DFT results

formula; space group; functional; cell volume per atom [Å³/atom]; experiment
Ti₂AlC MAX phase; P6₃/mmc; r²SCAN+rVV10; 13.8; -
W₅B₂₁; P6₃/m; AM05; 8.4; -
Hf₃Si₂; P4/mbm; HSEsol; 17.7; -
monoclinic NiP₂; -; PBEsol; 14.2; volume 14.50 Å³/atom (diffraction)
1T-VSe2; P-3m1; r²SCAN-L; 21.6; -
AlOCl; Pmmn; PET-MAD (a learned potential that was trained on r²SCAN), at its own relaxed structure and not DFT's; 15.2; volume 16.71 Å³/atom (diffraction)
Yb2Ni12P7; P-6; HSE06; 12.1; volume 12.36 Å³/atom (diffraction)
cubic GeTe; -; PBEsol; 25.8; volume 26.81 Å³/atom (diffraction)
perovskite KNiF₃; Pm3̄m; rVV10; 13.2; -
TmAu2; I4/mmm; LDA; 18.9; volume 19.69 Å³/atom (diffraction)
full-Heusler Co₂FeGe; -; HSE06+D3; 11.3; -
VCl₃; R3̄; HSEsol; 25.0; volume 22.62 Å³/atom (diffraction)
3C-SiC; F4̄3m; SCAN; 10.3; volume 10.35 Å³/atom (diffraction)
galena (PbS); Fm3̄m; PBE+D3; 26.1; volume 25.86 Å³/atom (120 K, diffraction)
rock salt LaTe; Fm3̄m; LAK; 36.0; volume 33.22 Å³/atom (diffraction)
CsSbS₂; P2₁/c; PBE; 34.8; volume 32.64 Å³/atom (diffraction)